Computed values

| compound | symmetry | theory | remark | result | experiment |
|---|---|---|---|---|---|
| BPS4 | I222 | r2SCAN+rVV10 | no self-trapped carrier was found | EST (hole) 0.00 eV | - |
| CaCrO7P2 | P-1 | hybrid DFT (HSE06) | - | average volume per atom 12.4 Å^3/atom | volume 11.85 Å³/atom (diffraction) |
| MgCd2ZnTe4 | I-4 | r2SCAN+rVV10 | - | mass density 5.26 g cm⁻³; formation energy ΔEcp relative to the most competing phases 8 meV/atom; atomization energy per atom 2.66 eV atom⁻¹ | - |
| Ag5Pd6Sn(20-1) | P2/m | RPBE | - | work function 4.49 eV | - |